Computed values

crystal; space group; case; method; remark; result; experiment
Fe₂Ni₉Pt; P4/mmm; -; PBEsol; -; "cell length a 3.533 Å; lattice parameter c 10.54 Å; density 10.54 g/cm³; average nearest-neighbor distance ⟨dNN⟩ 2.455 Å"; -
zinc-blende aluminum arsenide; F-43m; +2% (111) biaxial strain; PBE; -; "cell length a 5.788 Å; density 3.492 g/cm³; average nearest-neighbor distance ⟨dNN⟩ 2.484 Å; shortest Al nearest-neighbour distance 2.484 Å; distance from aluminum to the furthest atom in its first coordination sphere 2.514 Å; lattice strain perpendicular to the (111) planes -0.933 %"; unstrained AlAs (F-43m): a = 5.662 Å, density 3.7 g/cm³
Y8O8STe3; P4/mmm; -; PBEsol; -; "cell length a 3.852 Å; lattice parameter c 24.36 Å; density 5.760 g/cm³; average nearest-neighbor distance ⟨dNN⟩ 2.442 Å"; -
ScGa3O6; Cm; +2% biaxial strain in the (001) plane; PBEsol; -; "cell length a 12.79 Å; b lattice parameter 3.172 Å; lattice parameter c 5.822 Å; density 5.064 g/cm³; average nearest-neighbor distance ⟨dNN⟩ 1.887 Å; shortest O nearest-neighbour distance 1.835 Å"; -
Hf5ZrN6; P-6m2; at 16 GPa; r2SCAN; -; "cell length a 3.089 Å; lattice parameter c 16.01 Å; density 13.40 g/cm³; average nearest-neighbor distance ⟨dNN⟩ 2.223 Å; shortest Hf nearest-neighbour distance 2.215 Å; distance from hafnium to the furthest atom in its first coordination sphere 2.227 Å"; -
1T-tin diselenide; P-3m1; -1.5% [1-100] uniaxial strain; PBE+D3(BJ); -; "cell length a 3.801 Å; lattice parameter c 6.045 Å; density 6.017 g/cm³; average nearest-neighbor distance ⟨dNN⟩ 2.714 Å; shortest Se nearest-neighbour distance 2.714 Å; distance from selenium to the furthest atom in its first coordination sphere 2.731 Å"; "unstrained SnSe2 (CdI2 type (C6), P-3m1): a = 3.811 Å; unstrained SnSe2 (trigonal, P-3m1): density 6.01 g/cm³"
SnSi2O6; C2; -0.5% uniaxial strain along [100]; PBE; -; "cell length a 9.316 Å; b lattice parameter 4.967 Å; lattice parameter c 5.776 Å; density 3.366 g/cm³; average nearest-neighbor distance ⟨dNN⟩ 1.669 Å; shortest Sn nearest-neighbour distance 1.951 Å"; -
open-framework Si (Si24); Cmcm; at 4 GPa; PBE; -; "cell length a 3.791 Å; b lattice parameter 10.62 Å; lattice parameter c 12.51 Å; density 2.221 g/cm³; average nearest-neighbor distance ⟨dNN⟩ 2.316 Å; shortest Si nearest-neighbour distance 2.315 Å"; "Si (Cmcm): a = 3.815, b = 10.684, c = 12.628 Å (single crystal, 100 K, single-crystal X-ray diffraction, on the paper's own axes); Si (Si24, Cmcm) at ambient pressure: density 2.163 g/cm³"
PbSi₂; C2/m; -; PBE; -; "cell length a 13.87 Å; b lattice parameter 4.192 Å; lattice parameter c 6.043 Å; density 5.497 g/cm³; average nearest-neighbor distance ⟨dNN⟩ 2.468 Å; conventional-cell β 115.1 deg"; -
Fe₅Ni₂Pt₃; P4/mmm; -; PBEsol; -; "cell length a 2.627 Å; lattice parameter c 18.00 Å; density 13.13 g/cm³; average nearest-neighbor distance ⟨dNN⟩ 2.543 Å; shortest Fe nearest-neighbour distance 2.486 Å; distance from iron to the furthest atom in its first coordination sphere 2.655 Å"; -
PbSb2Te4; R-3m; -; r2SCAN+rVV10; -; "cell length a 4.368 Å; lattice parameter c 42.39 Å; density 6.837 g/cm³; average nearest-neighbor distance ⟨dNN⟩ 3.090 Å; shortest Sb nearest-neighbour distance 3.011 Å; distance from antimony to the furthest atom in its first coordination sphere 3.187 Å"; a = 4.35, c = 41.712 Å (X-ray diffraction)
BRe₃; Cmcm; at 10 gigapascals; r2SCAN; -; "cell length a 2.875 Å; b lattice parameter 9.282 Å; lattice parameter c 7.227 Å; density 19.61 g/cm³; average nearest-neighbor distance ⟨dNN⟩ 2.213 Å; shortest Re nearest-neighbour distance 2.199 Å"; "BRe3 (Cmcm): a = 2.89, b = 9.313, c = 7.258 Å (diffraction, on the paper's own axes); BRe3 (orthorhombic, Cmcm) at ambient pressure: density 19.36 g/cm³ (theoretical density from lattice)"
Ge₂O₆ScTa; Fm-3m; at 3 gigapascals; r2SCAN; -; "cell length a 7.973 Å; density 6.123 g/cm³; average nearest-neighbor distance ⟨dNN⟩ 2.136 Å; shortest O nearest-neighbour distance 1.956 Å; distance from oxygen to the furthest atom in its first coordination sphere 2.031 Å; volumetric change -1.631 %"; -
wurtzite copper(I) chloride; -; +0.8% [1-100] uniaxial strain; PBE; -; "cell length a 3.837 Å; lattice parameter c 6.309 Å; density 4.111 g/cm³; average nearest-neighbor distance ⟨dNN⟩ 2.335 Å; shortest Cu nearest-neighbour distance 2.335 Å; distance from copper to the furthest atom in its first coordination sphere 2.357 Å"; "unstrained CuCl (P63mc): a = 3.91, c = 6.42 Å (high-temperature form, above 412 C); unstrained CuCl (nantokite, F-43m): density 4.136 g/cm³ (298 K)"
Si₇Sn; Amm2; -; r2SCAN; -; "cell length a 3.943 Å; b lattice parameter 7.896 Å; lattice parameter c 11.17 Å; density 3.011 g/cm³; average nearest-neighbor distance ⟨dNN⟩ 2.381 Å; shortest Sn nearest-neighbour distance 2.507 Å"; -
K₂MgO₄Ti; Pmm2; -; PBEsol; -; "cell length a 3.018 Å; b lattice parameter 4.455 Å; lattice parameter c 7.470 Å; density 3.545 g/cm³; average nearest-neighbor distance ⟨dNN⟩ 2.100 Å"; -
aluminum tantalate (AlTaO₄); Cmc2₁; -; PBEsol; -; "cell length a 3.624 Å; b lattice parameter 15.95 Å; lattice parameter c 4.927 Å; density 6.342 g/cm³; average nearest-neighbor distance ⟨dNN⟩ 1.841 Å; shortest Al nearest-neighbour distance 1.798 Å"; AlTaO4 (alumotantite, Pbcn): density 7.47 g/cm³
B2 MnRh; -; -; PBE; -; "cell length a 3.033 Å; density 9.392 g/cm³; average nearest-neighbor distance ⟨dNN⟩ 2.627 Å"; a = 3.051 Å (diffraction)
GeSiN2O; P21; -1.5% biaxial strain in the (010) plane; PBEsol; -; "cell length a 5.292 Å; b lattice parameter 5.001 Å; lattice parameter c 5.308 Å; density 3.832 g/cm³; average nearest-neighbor distance ⟨dNN⟩ 1.694 Å; shortest Si nearest-neighbour distance 1.632 Å"; -
HfO₆Pb₂Zr; P4mm; at 7.5 gigapascals; PBEsol; -; "cell length a 5.723 Å; lattice parameter c 4.143 Å; density 9.545 g/cm³; average nearest-neighbor distance ⟨dNN⟩ 2.110 Å; average distance from the Hf site to its 6 nearest neighbors 2.046 Å"; -
Ag₆Se₅Te; P3m1; -; PBEsol; -; "cell length a 4.296 Å; lattice parameter c 18.68 Å; density 6.505 g/cm³; average nearest-neighbor distance ⟨dNN⟩ 2.536 Å; shortest Ag nearest-neighbour distance 2.549 Å; distance from silver to the furthest atom in its first coordination sphere 2.708 Å"; -
As₂CoLi₂Mn; P-4m2; -1.2% (001) biaxial strain; PBE; doubtful; "cell length a 3.771 Å; lattice parameter c 6.314 Å; density 5.135 g/cm³; average nearest-neighbor distance ⟨dNN⟩ 2.504 Å; shortest Co nearest-neighbour distance 2.409 Å; distance from cobalt to the furthest atom in its first coordination sphere 2.838 Å"; -
CuGeIn₂O₆; P-6m2; -3% (11-20) biaxial strain; LDA; -; "cell length a 3.370 Å; lattice parameter c 11.05 Å; density 6.781 g/cm³; average nearest-neighbor distance ⟨dNN⟩ 1.892 Å; shortest In nearest-neighbour distance 2.086 Å; distance from indium to the furthest atom in its first coordination sphere 2.374 Å"; -
HfZrTi2Ge2Si6; C2; -; r2SCAN; -; "cell length a 8.792 Å; b lattice parameter 8.561 Å; lattice parameter c 4.984 Å; density 6.013 g/cm³; average nearest-neighbor distance ⟨dNN⟩ 2.606 Å; conventional-cell β 90.12 deg"; -